Simulation summary

compound; symmetry; system; observed; method; remark; top zone-centre optical mode [cm-1]
elpasolite Cs2AgBiCl6; -; -2.4% biaxial (001) strain at constant perpendicular cell length; unstrained Cs2AgBiCl6 (Fm-3m): highest zone-centre phonon 282 cm⁻¹ (powder, Raman); r2SCAN; without LO-TO splitting; 299
monoclinic PbBrI; P21/m, no. 11; ε_biax = +1% in the (100) plane; -; rVV10; without LO-TO splitting; 117